{"formula": "ZnBaF4", "sg": "Cmc2_1, #36", "experiment": "volume 14.79 Å³/atom (50 K, diffraction)", "xc": "r2SCAN+D3", "atomic volume [Å^3/atom]": 15}
{"formula": "monoclinic Ga2S3", "sg": "Cc", "experiment": "a = 11.117, b = 6.404, c = 7.03 Å (powder, X-ray diffraction, on the paper's own axes)", "xc": "r2SCAN0", "lattice parameter along the a axis [Å]": 11.228, "unit-cell parameter b [Å]": 6.445, "lattice parameter c [Å]": 7.038, "lattice parameter β [degrees]": 121.15}
{"formula": "L12 ZrRh3", "sg": "Pm-3m", "xc": "DFT (r2SCAN)", "elastic constant C44 [GPa]": 150, "elastic constant C66 [GPa]": 150}
{"formula": "AgHf", "sg": "P4/nmm, #129", "xc": "rVV10", "formation enthalpy [eV per atom]": -0.1}
{"formula": "hcp Cd", "sg": "P63/mmc", "experiment": "shear modulus 24.8 GPa (single crystal, maximum over crystal directions), Young's modulus 50 GPa (hcp), Poisson's ratio 0.295 (polycrystal), C11 121.2 GPa (single crystal), C12 39.5 GPa (single crystal, 300 K), C13 40.6 GPa (single crystal, 298 K)", "xc": "r2SCAN+D3", "isotropic shear modulus [GPa]": 26.9, "isotropic Young's modulus [GPa]": 69.3, "ν_iso": 0.290, "elastic constant C11 [GPa]": 137, "elastic constant C12 [GPa]": 50.2, "elastic constant C13 [GPa]": 37.6}
{"formula": "rutile MgF2", "sg": "P42/mnm", "experiment": "formation enthalpy -1124.2 kJ/mol (298 K)", "xc": "rVV10", "formation enthalpy [eV per atom]": -3.7}
{"formula": "CeIr2", "sg": "Fd-3m", "experiment": "a = 7.571 Å (C15 Cu2Mg type)", "xc": "PBE+D3", "lattice parameter along the a axis [Å]": 7.550}
{"formula": "beta-SeCl4", "xc": "DFT (PBEsol)", "lattice parameter along the a axis [Å]": 17.227, "unit-cell parameter b [Å]": 9.876, "lattice parameter c [Å]": 15.657, "lattice parameter β [degrees]": 114.96}
{"formula": "hcp Tm", "sg": "P63/mmc", "experiment": "shear modulus 30.4 GPa, Young's modulus 74 GPa (hexagonal), Poisson's ratio 0.213 (hcp), C11 92.5 GPa (ultrasonic velocities at room temperature), C12 33.5 GPa (ultrasonic velocities at room temperature)", "xc": "BLYP", "isotropic shear modulus [GPa]": 28.2, "isotropic Young's modulus [GPa]": 69.7, "ν_iso": 0.235, "elastic constant C11 [GPa]": 80.5, "elastic constant C12 [GPa]": 25.4, "elastic constant C13 [GPa]": 24.0}
{"formula": "zircon-type VLuO4", "sg": "I4_1/amd, #141", "case": "r2SCAN-optimized structure", "experiment": "band gap 3.79 eV (normal-incidence reflectance maximum)", "xc": "CAM-B3LYP", "calculated VBM–CBM gap [eV]": 7.6}
{"formula": "Sn2Mn", "sg": "I4/mcm, #140", "xc": "BEEF-vdW", "remark": "in its own antiferromagnetic order", "net magnetic moment μ [μB/atom]": 0.0}
{"formula": "zinc-blende HgSe", "experiment": "Debye temperature 151 K (zincblende, from elastic constants, low-temperature limit)", "xc": "r2SCAN0", "Debye temperature [K]": 155}
{"formula": "β-MnS", "sg": "F-43m", "experiment": "MnS (Fm-3m): cohesive energy 185 kcal/mol (six-coordinate structure)", "xc": "DFT (r2SCAN)", "cohesive energy (E_c) [eV per atom]": 4.21}
{"formula": "ThMn12-type Be12Ti", "xc": "DFT (LDA)", "elastic constant C33 [GPa]": 319, "elastic constant C44 [GPa]": 137, "elastic constant C66 [GPa]": 124}
{"formula": "Fe5Tb3O12 garnet", "experiment": "volume 12.02 Å³/atom (diffraction)", "xc": "r2SCANh", "atomic volume [Å^3/atom]": 12}
{"formula": "Cu3N", "sg": "Pm-3m, #221", "case": "r2SCAN-optimized structure", "experiment": "Cu3N (Pm-3m): smallest direct gap 2.21 eV (film, deposited in pure N2 at 3.5 Pa, Tauc plot)", "xc": "GLLB-SC", "calculated minimum direct band gap [eV]": 1.98}
{"formula": "zinc-blende AlP", "sg": "F-43m, #216", "experiment": "refractive index 3 (zincblende, 298 K)", "xc": "DFT (r2SCAN)", "remark": "of the electrons alone, at long wavelengths", "refractive index": 2.71, "linear birefringence": 0.000}
{"formula": "HoNiSb", "sg": "F-43m", "experiment": "volume 20.46 Å³/atom (diffraction)", "xc": "HSE06+D3", "atomic volume [Å^3/atom]": 20}
{"formula": "TiBaSi3O9", "sg": "P-6c2, #188", "experiment": "bulk modulus 117.9 GPa (benitoite, low-pressure hexagonal, single crystal, single-crystal X-ray diffraction compression)", "xc": "PBE+D3", "bulk modulus B [GPa]": 113}
{"formula": "alpha-PbCsCl3", "xc": "PBE0", "calculated minimum direct band gap [eV]": 3.50}
{"formula": "MgCu2SiS4", "sg": "Pmn2_1, #31", "experiment": "volume 18.83 Å³/atom (293 K, diffraction)", "xc": "r2SCAN0", "atomic volume [Å^3/atom]": 19}
{"formula": "In2MgS4", "sg": "Imma, #74", "case": "r2SCAN-optimized structure", "xc": "an optimally tuned hybrid with spin-orbit coupling", "calculated minimum direct band gap [eV]": 2.43}
{"formula": "SnCoCu2S4", "sg": "I-42m, #121", "xc": "revPBE+D3", "remark": "D3 may have made this false", "local spin moment on Co [μB]": 1.88}
{"formula": "Pd3P2S8", "sg": "P-3m1, #164", "case": "at the r2SCAN+rVV10 geometry", "experiment": "band gap 2.0 eV (trigonal layered kagome, single crystal, optical transmittance)", "xc": "GLLB-SC", "calculated VBM–CBM gap [eV]": 2.6}